When HfZrTiN$_{3}$ in P3m1 (+3% equibiaxial strain in (0001)) is calculated with vdW-DF2 (remark: doubtful: the k-mesh, or the interpolation on it, may be too coarse), the near-Fermi-level density of states (DOS, window half-width ≈ 0.2 eV) is 0.367 states/eV per atom.
When AgCuAl$_{3}$ in P3m1 is calculated with DFT-PBEsol, the mean atomic volume is 16.0 Å^3/atom.
We ran MACE-MPA-0 (machine-learned potential) on HgZnSe2 in P2 (remark: without LO-TO splitting) and found that its highest-frequency Γ mode without LO–TO splitting is 233 cm-1.
When Sn$_{7}$ZnO$_{8}$ in Pmm2 (-1.5% equibiaxial strain in (001)) is calculated with r2SCAN+D3(BJ), the d$_{max}$ from O to its first coordination shell is 2.233 Å and the ε$_{zz}$ (z normal to the (001) plane) is 0.904 %.
When HfZrW$_{2}$Si$_{2}$ in P-62m is calculated with DFT-PBEsol (remark: doubtful: it includes the strain energy of another functional's geometry), the heat of formation is -0.57 eV per atom.
When LuYTa$_{2}$O$_{8}$ in C2 is calculated with SevenNet-l3i5 (machine-learned potential), the K$_{0}$ is 151 GPa.
We ran DFT-r2SCAN on Cd$_{4}$MgSe$_{5}$ in I-4m2 and found that its hole effective mass (harmonic mean over directions) is 0.324 m0.
When an isolated sheet of V$_{2}$GeO$_{2}$ is calculated with DFT-PBEsol, the average distance from each atom to its closest neighbor is 1.917 Å, the distance between the outermost atomic planes is 6.020 Å, the lattice parameter a is 2.990 Å and the mean distance d$_{avg}$ of the 4 nearest atoms from the Ge site is 2.575 Å.
When wurtzite CdTe in P6$_{3}$mc (biaxially strained by +1% in the (0001) plane, cell otherwise fixed) is calculated with Stillinger-Weber (force field), the lowest zone-centre optic mode frequency (negative when imaginary) is 53.17 cm-1.
When w-BN in P63mc (-2% biaxial strain in the (11-20) plane) is calculated with DFT-PBEsol, the lowest zone-centre optic mode frequency (negative when imaginary) is 468.1 cm-1 and the ⟨ε$_{∞}$⟩ is 4.609. Experiment gives unstrained BN (phase not stated) an electronic permittivity of 4.5.
We ran r2SCAN+rVV10 on Sc$_{2}$Ge$_{2}$Se$_{5}$ in P-3m1 and found that its hole effective mass (harmonic mean over directions) is 0.461 m0.
We ran PBE+U on Gd$_{2}$Pt$_{3}$Si$_{2}$ in Pbam and found that its largest atomic spin magnetic moment is 6.890 μB.
When KSrCO$_{3}$F in P-6m2 (uniaxial [0001] strain of +4.5%, laterally clamped) is calculated with DFT-PBEsol (remark: without LO-TO splitting), the highest-frequency Γ mode without LO–TO splitting is 1426 cm-1.
When AuAg4In3 in P-6m2 is calculated with DFT-PBEsol, the computed bandgap energy is 0.00 eV.
We ran PET-OMAD-S (machine-learned potential) on VN in P6$_{3}$/mmc and found that its K$_{0}$ is 322 GPa. In the lab, VN (B1, Fm-3m) shows a bulk modulus of 268 GPa (film on MgO substrate).
When ZnTe is calculated with PBE+D3(BJ) (remark: without LO-TO splitting), the highest-frequency Γ mode without LO–TO splitting is 182 cm-1. When ZnTe (F-43m) is measured, the highest zone-centre phonon is 177 cm⁻¹ (zinc blende, single crystal, 300 K, off-resonance Raman).
When PtPd$_{3}$SiGe$_{3}$ in Pm is calculated with SevenNet-l3i5 (machine-learned potential), the mean atomic volume is 16.4 Å^3/atom.
When TaNbS$_{8}$ in P422 is calculated with DFT-PBE, the heat of formation is -0.60 eV per atom.
When ScB$_{3}$P$_{4}$ in Amm2 is calculated with DFT-HSE06, the computed bandgap energy is 0.00 eV.
We ran DFT-PBE on BaSrPbSnO$_{6}$ in P3m1 and found that its heat of formation is -1.76 eV per atom.
When OsC2 in Pmmn (on the lattice of OsB2) is calculated with DFT-PBEsol, the near-Fermi-level density of states (DOS, window half-width ≈ 0.4 eV) is 0.326 states/eV per atom.
We ran DFT-PBE on NiPt$_{3}$GeSi$_{3}$ in Pm (biaxially strained by -3.6% in the (010) plane, cell otherwise fixed) and found that its average distance from each atom to its closest neighbor is 2.378 Å, its shortest Ni–neighbor distance in the first coordination shell is 2.327 Å and its d$_{max}$ from Ni to its first coordination shell is 2.864 Å.
We ran DFT-r2SCAN on InAlS3 in R-3 and found that its CBM effective mass is 0.17 m0.
When Co5Ge2Si3 in P4/mmm (at 8 GPa) is calculated with DFT-PBEsol, the total magnetic moment per atom is 0.25 μB per atom.
When Bi2S3 in R-3m is calculated with PET-OMat-S (machine-learned potential), the mean atomic volume is 24.2 Å^3/atom. As measured, Bi2S3 (Pnma) has a volume of 25.36 Å³/atom (diffraction).
When BaNbIr$_{6}$Si$_{4}$ in P6/mmm is calculated with DFT-PBEsol, the mean atomic volume is 16.2 Å^3/atom.
When Ca$_{2}$ZrTiO$_{6}$ in Amm2 is calculated with DFT-PBEsol, the mass per unit volume is 4.050 g/cm3, the average distance from each atom to its closest neighbor is 1.983 Å, the lattice parameter a is 7.830 Å, the b-axis lattice constant is 5.619 Å, the lattice parameter c is 5.876 Å and the mean distance d$_{avg}$ of the 12 nearest atoms from the Ca site is 2.849 Å.
We ran DFT-HSE06 on tetragonal YOCl in P4/nmm (shear strain of +3.38% between the [001] and [100] directions) and found that its computed lowest direct bandgap is 6.540 eV.
We ran r2SCAN+rVV10 on orthorhombic SiSe2 in Ibam (-0.5% biaxial strain in the (100) plane) and found that its CBM effective mass is 0.66 m0.
When Ag$_{2}$Hg in P-6m2 is calculated with DFT (LDA), the near-Fermi-level density of states (DOS, window half-width ≈ 0.2 eV) is 0.314 states/eV per atom.
We ran DFT-PBE on ZrRu$_{2}$Nb$_{2}$N$_{5}$ in Imm2 and found that its computed bandgap energy is 0.00 eV.
When FeCoSi$_{4}$ in Imma is calculated with DFT-PBE, the mean atomic volume is 12.9 Å^3/atom.